Calculated properties

formula  symmetry  functional  volume [Å^3/atom]  experimental value
zinc-blende CdSe  F-43m  MS2  28.5  CdSe (P63mc): volume = 28.05 Å³/atom (diffraction)
Ni4B3  Pnma  PET-OMat (a learned potential that was trained on PBE), at its own relaxed structure and not DFT's  8.4  volume = 8.36 Å³/atom (diffraction)